1. Ca-Mg-Y compound CaMg4Y (space group F-43m, #216), Cd incorporated on the Mg sublattice, 1 in 16: PBEsol unit cell dimension a 8.543 angstrom, avg. dopant–NN distance (6 neighbors) 2.985 angstrom, relative change in volume per atom -1.130 %
2. titanium niobium nitride (Ti2NbN3) (space group Immm, #71): PBEsol E_form -1.72 eV per atom
3. niobium vanadium nitride (NbVN2) (space group P3m1, #156), (11-20) surface, 7.7 Å film: PBE (remark: doubtful: it includes the strain energy of another functional's geometry) surface energy σ 1.46 J m-2
4. ordered NaTa0.5Nb0.5O3 (space group P4/mmm, #123): PBEsol density ρ 5.620 g/cm3, nearest-neighbor distance averaged over all atoms 2.135 angstrom, unit cell dimension a 5.580 angstrom, c-axis length 3.946 angstrom, average distance from Na to its 12 nearest neighbors 2.790 angstrom
5. AlAs2Ga2N (space group I-4m2, #119), (100) surface, 5.6 Å film: MS2 calculated E_gap 0.00 eV
6. magnesium cadmium zinc oxide (MgCd2Zn3O6) (space group C222, #21), neutral Cd-on-Zn antisite defect (site 2 of 2), 24-atom cell: HSEsol calculated largest gap near EF 1.871 eV, calculated energy of the lowest unoccupied state relative to the highest occupied state 1.871 eV
7. TiTaCN (space group R3m): LDA density of electronic states g(E) within roughly 0.2 eV on either side of the Fermi level 0.329 states/eV per atom, mean carrier speed at the Fermi energy 6.756 10⁵ m/s
8. ordered Hf0.5Zr0.5S2 (space group P2/m, #10), isolated sheet, 1 layer: SCAN conduction band minimum below the vacuum level 5.29 eV
9. Sn4S5Se2Te (space group Cm), neutral S vacancy (site 4 of 4), 24-atom cell: PBE+D3(BJ) calculated energy of the lowest unoccupied state relative to the highest occupied state 0.000 eV
10. indium lithium oxide (InLiO) (space group P4/mmm, #123), N incorporated on the O sublattice, 1 in 8: r²SCAN density of electronic states g(E) within roughly 0.4 eV on either side of the Fermi level 0.193 states/eV per atom
11. CN2TaW2 (space group Amm2, #38), (010) surface, 13.2 Å film: PBE density of electronic states g(E) within roughly 0.2 eV on either side of the Fermi level 0.284 states/eV per atom
12. Cu2Sb-type MnAlGe (space group P4/nmm): LDA density of electronic states g(E) within roughly 0.4 eV on either side of the Fermi level 0.642 states/eV per atom, spin polarization near EF -45.39 %, maximum local spin moment 1.649 μ_B; vs experiment: ordered moment = 1.4 μB (powder, for Mn, neutron diffraction)